copper silver sulfide (space group Cmcm, No. 63), neutral vacancy on the copper sublattice (V_Cu), 24-atom simulation cell; DFT (PBEsol); theoretical widest band gap in the vicinity of the Fermi level: 0.469 eV; theoretical gap between the highest occupied and lowest unoccupied levels: 0.000 eV [expt.: undoped AgCuS (room-temperature orthorhombic (beta), Cmc21): band gap 0.9 eV (optical diffuse reflectance)]